| formula | symmetry | system | expt. | functional | result |
|---|---|---|---|---|---|
| tetragonal CuGaI4 | I-4, no. 82 | temperature: 300, bands: hse06, carriers: holes, doping: 19 | - | strained cells' stresses (r2SCAN+rVV10) | longitudinal elastic stiffness given to AMSET 28 GPa |
| tetragonal BeGeO4Pb | I-4, no. 82 | - | - | r²SCAN | magnetic moment 0.00 μ_B/atom |
| tetragonal CsPd4Si4 | I4/m, no. 87 | - | - | r2SCAN+rVV10 | ρ 6.70 g cm⁻³; decomposition energy ΔEd (compound minus competing phases) 45 meV atom⁻¹; atomization energy per atom 4.66 eV per atom; density of states at the Fermi level 0.15 per eV per atom |
| orthorhombic As3InRh4 | Imm2, no. 44 | - | - | isotropic Eliashberg theory in r2SCAN | superconducting transition temperature from isotropic Eliashberg theory 0.0 K |
| hexagonal MnP2W | P6_3/mmc, no. 194 | - | - | r²SCAN | ρ 8.94 g cm⁻³; atomization energy per atom 5.01 eV per atom; density of states at the Fermi level 0.428 per eV per atom |
| potassium chloride | - | - | volume = 31.08 Å³/atom (298 K, diffraction) | HSE | mean atomic volume 31.9 Å3/atom |
| hexagonal GeN2SiTi4 | P-6m2, no. 187 | - | - | phonons alone in r2SCAN, at 300 K | r2SCAN electron mean free path at 300 K 6.9 nm |
| cubic palladium monogermanide | Pm-3m, no. 221 | wavelength: 800, thickness: 10 | - | GGA-PBEsol | lowest principal plasma energy 7.85 eV; 800 nm reflectivity 88 %; plasmonic quality factor −ε1/ε2 at 800 nm 2.22; CIE L* 87; CIELAB red–green component -3; CIE 1976 colour parameter b* 33 |
| tetragonal KMgP | P4/nmm, no. 129 | - | - | DD-r2SCANH | lowest direct band-to-band transition energy minus band gap in DD-r2SCANH 0.05 eV |
| cubic AuInZr | F-43m, no. 216 | - | - | QSGW with the vertex | vertex-corrected QSGW band gap 0.53 eV; Eg^dir (QSGW + vertex) 0.63 eV |
| tetragonal Ge2Li3MgPd2 | P-4m2, no. 115 | - | - | r²SCAN | spectral width of the transparent region above the lowest plasmon frequency 0.00 eV; bandwidth of hyperbolic dispersion 0.00 eV; chroma C* 73; CIE L* 85; CIELAB red–green component 3; CIE 1976 colour parameter b* 73 |
| rhombohedral Ba2IZn2 | R-3m, no. 166 | - | - | r2SCAN+rVV10 | ΔEf -0.83 eV per atom |